cubic SrHfO3 in Pm-3m by HSE06 -> computed minimum direct band gap 5.65 eV, computed electronic band gap Eg with SOC included 5.28 eV, mass density 7.46 g cm⁻³, energy relative to the most stable decomposition products 40 meV/atom; vs experiment: band gap = 6.1 eV (cubic perovskite); SrHfO3 (Pnma): band gap = 6.1 eV (film, spectroscopic ellipsometry); SrHfO3 (perovskite): density = 7.74 g/cm³ (from unit-cell volume)
TiGeSiO6 in P1 by HSE06 -> computed minimum direct band gap 6.33 eV, mass density 2.95 g cm⁻³, energy relative to the most stable decomposition products 35 meV/atom
MgTeO3 in P6322 by HSE06 -> computed minimum direct band gap 4.81 eV
Na2Hg3S4 in P-1 by HSE06 -> computed minimum direct band gap 3.04 eV